{"compound": "tetragonal LiBSiSe4", "space_group": "I-4", "method": "r2SCAN", "remark": "doubtful", "average electron effective mass [m₀]": 0.50}
{"compound": "hexagonal AuGaO2", "space_group": "P63/mmc", "method": "PBE", "remark": "doubtful", "density of states N(E) averaged over approximately EF ± 0.2 eV [states/eV per atom]": 0.051}
{"compound": "tetragonal NaReO4", "space_group": "I41/amd", "method": "PBEsol", "computed minimum direct energy gap [eV]": 3.946}
{"compound": "tetragonal Sr2CuO2Br2", "space_group": "I4/mmm", "system": "+0.75% [001] uniaxial strain", "method": "PBE+D3(BJ)", "volume per atom [Å³ per atom]": 19.4, "experimental value": "unstrained Sr2CuO2Br2 (I4/mmm): volume = 19.50 Å³/atom (diffraction)"}
{"compound": "Zn3P2", "space_group": "Pn-3m", "system": "at 8 GPa", "method": "LDA", "density of states N(E) averaged over approximately EF ± 0.2 eV [states/eV per atom]": 0.132}
{"compound": "Ag2S", "space_group": "Cmcm", "system": "started as Cmc21", "method": "HSE06", "computed VBM–CBM gap [eV]": 2.26, "experimental value": "Ag2S (P21/c): band gap = 1.06 eV"}
{"compound": "HfPdSi2", "space_group": "Pmma", "system": "on the lattice of HfNiSi2", "method": "PBE", "mean NN distance [Å]": 2.512, "average nearest-neighbor distance at the 6-coordinate Pd site [Å]": 2.506}
{"compound": "orthorhombic Sr4ZrTi3O12", "space_group": "Pmmm", "system": "under an applied pressure of 6 GPa", "method": "rigid-ion Morse (force field)", "volume per atom [Å³ per atom]": 12.3}
{"compound": "trigonal GeSc4Te7", "space_group": "P-3m1", "system": "(0001) in-plane biaxial strain of +1.6%, no out-of-plane cell relaxation", "method": "LAK", "harmonic average of the effective mass of holes over crystal directions [m₀]": 0.466}
{"compound": "trigonal PbSi2C3", "space_group": "P3m1", "system": "under an applied pressure of 6 GPa", "method": "HSE06@PBE", "computed minimum direct energy gap [eV]": 2.249}
{"compound": "trigonal Sn2W2S7Se", "space_group": "P3m1", "method": "PBE+D3(BJ)", "volumetric mass density [g/cm³]": 6.347, "mean NN distance [Å]": 2.515, "cell parameter a [Å]": 3.362, "lattice parameter c [Å]": 24.28, "average nearest-neighbor distance at the 6-coordinate W site [Å]": 2.457}
{"compound": "Rb2MnFeF6", "space_group": "P4/mmm", "method": "PBE+U", "formation energy [eV/atom]": -2.91}
{"compound": "monoclinic In2GaN3", "space_group": "Cm", "method": "PET-OMAD-S (machine-learned potential)", "volume per atom [Å³ per atom]": 14.1}
{"compound": "monoclinic InGaAlSb3", "space_group": "Cm", "method": "MACE-MPA-0 (machine-learned potential)", "GH [GPa]": 22.25, "polycrystalline Young's modulus (Hill) [GPa]": 57.61, "Poisson's ratio νH in the Hill approximation": 0.294, "Vickers hardness predicted by an empirical model [GPa]": 3.360, "polycrystalline longitudinal sound velocity [km s⁻¹]": 3.898, "vt (polycrystal) [km s⁻¹]": 2.104}
{"compound": "orthorhombic RuPtPdNi", "space_group": "Pmmm", "system": "sheared by +1.5% between the [001] and [010] axes", "method": "PW91", "computed VBM–CBM gap [eV]": 0.00}
{"compound": "anatase-type SnO2", "space_group": "I41/amd", "method": "PBE", "computed minimum direct energy gap [eV]": 1.684, "experimental value": "SnO2 (rutile, P42/mnm): band gap = 3.5 eV"}